First-principles data

| formula | symmetry | system | method | remark | ε(0) | experimental value |
|---|---|---|---|---|---|---|
| Mg2SiO4 | P-3m1, trigonal | [11-20] axis strained by +3.6%, remaining dimensions unchanged | DFT-PBEsol | - | 9.7 | unstrained Mg2SiO4 (olivine, Pnma): static permittivity = 6 |
| ordered Hg0.25Mg0.75Te | P-43m, cubic | - | DFT-PBEsol | doubtful | 10.7 | - |
| BaZnTe2O7 | Ama2, orthorhombic | - | DFT (r2SCAN) | - | 14.5 | - |
| ordered Al0.5In0.5N | P-4m2, tetragonal | - | DFT-PBEsol | doubtful | 10.9 | - |
| GaTaO4 | I41md | - | DFT-PBEsol | - | 39.2 | - |
| Ca2MgS3 | Cc, monoclinic | lattice fixed to that of Ca2MgSe3 | DFT-PBEsol | - | 7.8 | - |
| ordered MgGe0.5Si0.5P2 | I-4, tetragonal | - | r²SCAN+D3(BJ)-ATM | - | 10.3 | - |
| Al2S3 | R-3, rhombohedral | - | DFT-PBEsol | - | 14.3 | - |
| NaS | P-1, triclinic | lattice fixed to that of NaSe | DFT (r2SCAN) | - | 7.7 | - |
| KScS2 | P-3m1 | - | DFT-PBEsol | - | 14.6 | - |
| CsKRbBiF6 | R3, rhombohedral | - | DFT (r2SCAN) | - | 7.4 | - |
| CaO | P6_3mc, hexagonal | - | DFT-PBEsol | - | 7.1 | CaO (Fm-3m): static permittivity = 11.1 (infrared dielectric response) |
| chalcopyrite ZnGeP2 | I-42d | +1.12% shear strain between [100] and [001] | DFT-PBEsol | doubtful | 13.9 | unstrained ZnGeP2 (chalcopyrite, I-42d): static permittivity = 11.48 |
| CsKZrF6 | P312, trigonal | - | DFT-PBEsol | - | 6.3 | - |
| K2SnF6 | P-31m, trigonal | - | SG4 | - | 5.3 | - |
| TaPO5 | P4/nmm, tetragonal | under an applied pressure of 5 GPa | DFT (r2SCAN) | - | 12.3 | - |
| KIn2TaSe4 | I-42m, tetragonal | - | r²SCAN+D3(BJ) | - | 24.7 | - |
| Sc2S3 | C2/m, monoclinic | -1.5% [010] uniaxial strain | DFT-PBEsol | doubtful | 20.6 | - |
| YScIn2N4 | C2/m, monoclinic | (001)-plane biaxial strain: +2.4%, cell clamped out of plane | DFT (r2SCAN) | - | 85.8 | - |
| Mg2PAt | I-42d, tetragonal | - | DFT (r2SCAN) | - | 9.2 | - |
| AgZn2AlSeS3 | Cm, monoclinic | - | DFT-PBEsol | - | 9.2 | - |
| Cs2TiI2Br4 | I4/mmm, tetragonal | - | DFT-PBEsol | doubtful | 9.6 | - |
| InVO4 | Cmcm | +1.6% uniaxial strain along [100] | DFT (r2SCAN) | - | 9.0 | - |
| OsSi4As4 | P1, triclinic | lattice fixed to that of OsSi4P4 | DFT-PBEsol | - | 19.5 | - |
| YZnAsO | R-3m, rhombohedral | - | DFT-PBEsol | doubtful | 19.4 | - |
| BaMg2P2O8 | P-3, trigonal | - | r²SCAN+D4 | - | 8.1 | - |
| ordered Al0.75Ga0.25P | Amm2, orthorhombic | - | r²SCAN+D3(BJ) | - | 9.7 | - |
| LiBa2AgBr6 | R3 | - | DFT-PBEsol | - | 9.4 | - |
| Ba4MgS5 | R-3m, rhombohedral | - | DFT (r2SCAN) | - | 22.9 | - |
| YNbO4 | F-43m, cubic | - | PBEsol+D3(BJ)-ATM | - | 4.1 | - |
| ordered MgAu2Se1.5S2.5 | P1, triclinic | - | DFT-PBEsol | doubtful | 22.5 | - |
| Pb4CdSTe4 | R-3m, rhombohedral | - | DFT-PBEsol | doubtful | 130.3 | - |